Simulation summary

compound, space group, system, theory, remark, result, lab value
SnSiC2, No. 115, "+2.4% biaxial strain in the (001) plane, other dimensions held", DFT-PBE, -, theoretical smallest direct gap 1.889 eV, -
cubic perovskite SrCoO3, No. 221, -3% biaxial strain in the (001) plane, DFT-PBEsol, -, net magnetic moment 0.50 μB/atom, SrCoO3 (Pm-3m): net moment 0.5 μB/atom (on a bulk sample)
MgGeO2, No. 12, -, DFT-r2SCAN, -, mean electron effective mass 0.72 m_e, -
YSc2Ga3N6, No. 156, at 3 GPa, DFT-PBEsol, -, mean electron effective mass 0.40 m_e, -
TiMoN2, No. 156, -, AM05, doubtful: it includes the strain energy of another functional's geometry, formation energy -1.25 eV/atom, -
Ni3Si5Sb, No. 156, -, SevenNet-0 (machine-learned potential), -, elastic constant C44 17.67 GPa, -
PdPtSe2, P-3m1, -, DFT-r2SCAN, -, formation energy -0.21 eV/atom, -
Cd2HfGeO6, No. 146, -, DFT-PBEsol, -, hole mass (harmonic mean over directions) 2.203 m_e, -
TeMoO6, No. 25, -, DFT-PBE, -, volume 14.1 Å³/atom, -
In2Ga2SSe3, No. 156, -, DFT-HSE06, -, theoretical band gap 1.40 eV, -
NaHV2O6, No. 146, -, DFT-PBEsol, -, volume 10.8 Å³/atom, -
Cu2ZnSiO4, P-3m1, -, SevenNet-l3i5 (machine-learned potential), -, bulk modulus 152 GPa, -
SrAl2TiO6, No. 123, -, TPSS, -, theoretical smallest direct gap 0.902 eV, -
AgCu5Sn2, No. 6, "+1% biaxial strain in the (001) plane, other dimensions held", RPBE, -, density of states within about 0.2 eV of the Fermi level 0.264 states/eV per atom, -
Ba2TiSnO6, P4/mmm, +1.2% biaxial strain in the (001) plane, rigid-ion Morse (force field), -, "energy relative to the unstrained cell 2.955 meV/atom; mean in-plane stress, positive in tension 2.879 GPa", -
Co3NiSi8, R-3m, -2% biaxial strain in the (10-10) plane, DFT-PBE, -, strain normal to the (10-10) plane 1.857 %, -
Sr2ZrTiO6, No. 225, -, PET-OMat-S+D3(BJ) (machine-learned potential), -, volume 13.1 Å³/atom, -
InGaS2, No. 187, -, PBEsol+D3(BJ), -, theoretical band gap 0.99 eV, -
Mg2Cd6S3Se5, No. 8, -2% biaxial strain in the (001) plane, WC, -, theoretical band gap 0.97 eV, -
antifluorite Na2O, -, -2.4% uniaxial strain along [111], GW (G0W0 from PBE), -, theoretical band gap 3.49 eV, -
SnPbGe2Se4, No. 6, -, rVV10, -, mean electron effective mass 0.23 m_e, -
cubic spinel Ge2SiN4, -, -, RPBE, doubtful: it includes the strain energy of another functional's geometry, energy relative to the Imma (form 1) structure 88.99 meV/atom, -
K3TaO8, No. 121, "+1.5% biaxial strain in the (001) plane, other dimensions held", DFT-PBEsol, without LO-TO splitting, highest zone-center phonon frequency 898 cm-1, "unstrained K3TaO8 (I-42m): highest zone-centre phonon 833 cm⁻¹ (powder, room-temperature Raman)"
ScInGa2O6, R3, -, MACE-MPA-0+D3(BJ) (machine-learned potential), without LO-TO splitting, highest zone-center phonon frequency 631 cm-1, -
Ni3Pb2, R-3m, -, DFT-PBEsol, -, density 12.05 g/cm³; mean distance to the nearest neighbour 2.597 Å; lattice constant a 5.355 Å; lattice constant c 19.66 Å; mean distance from the Ni site to its 11 nearest neighbours 2.672 Å, -
CoCuSi2, No. 26, +0.75% biaxial strain in the (001) plane, PET-OMAD-S (machine-learned potential), -, volume 12.3 Å³/atom, -
CuCdSe2, No. 160, -, DFT-r2SCAN, -, density of states within about 0.2 eV of the Fermi level 0.567 states/eV per atom; mean Fermi velocity 4.041 10⁵ m/s, -
hexagonal-diamond Ge, -, +3.6% biaxial strain in the (10-10) plane, DFT-PBE, -, lowest optical phonon at the zone centre (negative if imaginary) 55.43 cm⁻¹, -
NiO, No. 166, -, DFT (LDA), -, volume 8.4 Å³/atom, NiO (Fm-3m): volume 9.11 Å³/atom (diffraction)
Cs3Rb5O4, No. 8, Cm order with 42% unlike pairs, HSE06+D3(BJ), -, theoretical band gap 1.48 eV, -
SiC, No. 156, -, rev-vdW-DF2, -, volume 11.0 Å³/atom, SiC (R3m): volume 10.34 Å³/atom (diffraction)
InGaSeTe, P4mm, -, DFT-PBEsol, -, lattice constant a 3.516 Å; lattice constant c 7.475 Å; density 7.029 g/cm³; mean distance to the nearest neighbour 3.023 Å, -